Computed values

ordered Hf0.75Ti0.25O2 (I-42m) was studied in SevenNet-l3i5 (machine-learned potential), where its volume equals 11.1 Å³ per atom.
Li2 O6 W1 Zr1 (R3) (biaxially strained by -3% in the (0001) plane) was studied in SevenNet-0+D3(BJ) (machine-learned potential), where its energy relative to the unstrained cell equals 12.29 meV/atom and its mean in-plane stress, positive in tension equals -6.140 GPa.
Within r²SCAN, Cd4 Cs1 P3 (R-3m) is found to have a formation energy of -0.30 eV per atom.
Within GGA-PBEsol, Al4 N1 P1 Sb2 (R3m) is found to have a formation energy of -0.14 eV per atom.
Within LDA, C2 Mo1 Si1 (P3m1) (ε_[0001] = +3%, uniaxial) is found to have a density of states within about 0.2 eV of the Fermi level of 0.291 states/eV per atom, a mean Fermi velocity of 3.869 10⁵ m/s, an energy relative to the unstrained cell of 11.97 meV/atom and a uniaxial stress, positive in tension of 11.80 GPa.
Within GGA-PBEsol, Ni5 Th1 (P6/mmm) (biaxially strained by +0.75% in the (0001) plane) is found to have a net magnetic moment of 0.17 μB per atom.
TiNb2TaSi4 (Pmm2) was studied in PET-MAD-S 1.6 (machine-learned potential), where its formation energy equals -0.36 eV per atom.
N4 Ta1 W3 (Amm2) (biaxially strained by +2% in the (001) plane) was studied in BLYP, where its volume equals 11.2 Å³ per atom.
Within r²SCAN, As1 Bi1 In4 P2 (R3m) is found to have a volume of 29.3 Å³ per atom.
Cu2 Ga1 O4 Sc1 (P-3m1) was studied in GGA-PBE, where its lowest optical phonon at the zone centre (negative if imaginary) equals 51.74 cm⁻¹ and its mean electronic relative permittivity equals 5.904.
Within PET-OMAD-S (machine-learned potential), AlGa3O6 (R3) (+1% biaxial strain in the (0001) plane) is found to have a volume of 9.5 Å³ per atom.
ZrSnSe4 (P2/m) (at 4 GPa) was studied in PBE+D3(BJ), where its density of states within about 0.2 eV of the Fermi level equals 0.216 states/eV per atom.
Fe1 Mn1 Se2 (P-4m2) was studied in rev-vdW-DF2, where its net magnetic moment equals 0.76 μB per atom.
cobaltous bromide (P-3m1) was studied in LDA, where its net magnetic moment equals 0.94 μB per atom.
In experiments on unstrained ZrSi2 (Cmcm), the band gap is 0 eV (metallic, no gap). Within vdW-DF2, ZrSi2 (Cmcm) (+1% biaxial strain in the (001) plane) is found to have a calculated band gap of 0.00 eV.
Experimentally, CdS (P63mc) has a band gap of 2.42 eV (bulk). Within GGA-PBEsol, wurtzite cadmium monosulfide (P6_3mc) is found to have a calculated band gap of 0.98 eV.
Within GW (G0W0@LDA), Hf1 S1 Se1 (P3m1) (sheared by +4.5% between the [0001] and [1-100] axes) is found to have a calculated smallest direct gap of 2.222 eV.
In the lab, unstrained BPS4 (I222) shows a volume of 22.15 Å³/atom (diffraction). Within PBEsol+D3, boron thiophosphate (I222) (biaxially strained by +1.2% in the (001) plane) is found to have a volume of 20.4 Å³ per atom.
Within BLYP+D4, cubic LaAlO3 (Pm-3m) (+2.25% biaxial strain in the (001) plane) is found to have an energy relative to the unstrained cell of 11.80 meV/atom and a mean in-plane stress, positive in tension of 7.362 GPa.
Cd1 I1 Sb1 Sn1 (Pmmn) was studied in PBE+D3(BJ), where its lattice constant a equals 4.208 Å, its lattice constant b equals 4.290 Å, its lattice constant c equals 13.31 Å, its density equals 6.635 g/cm³, its mean distance to the nearest neighbour equals 3.066 Å and its shortest distance from Sn to its first shell of neighbours equals 3.097 Å.
Co1 S2 Se2 V2 (Cm) (biaxially strained by +0.5% in the (001) plane) was studied in WC, where its density of states within about 0.2 eV of the Fermi level equals 0.668 states/eV per atom.
Within rSCAN, WSi2 (Fm-3m) is found to have a density of states within about 0.2 eV of the Fermi level of 0.761 states/eV per atom.
Cd4 Mg2 S3 Se3 (P3m1) (P = 2 GPa) was studied in GGA-PBEsol, where its mean electron effective mass equals 0.14 electron masses.
Experimentally, ZnTe (zinc blende, F-43m) has a highest zone-centre phonon of 177 cm⁻¹ (single crystal, 300 K, off-resonance Raman). zinc telluride (P6_222) was studied in GGA-PBEsol (remark: without LO-TO splitting), where its highest zone-center phonon frequency equals 202 cm⁻¹.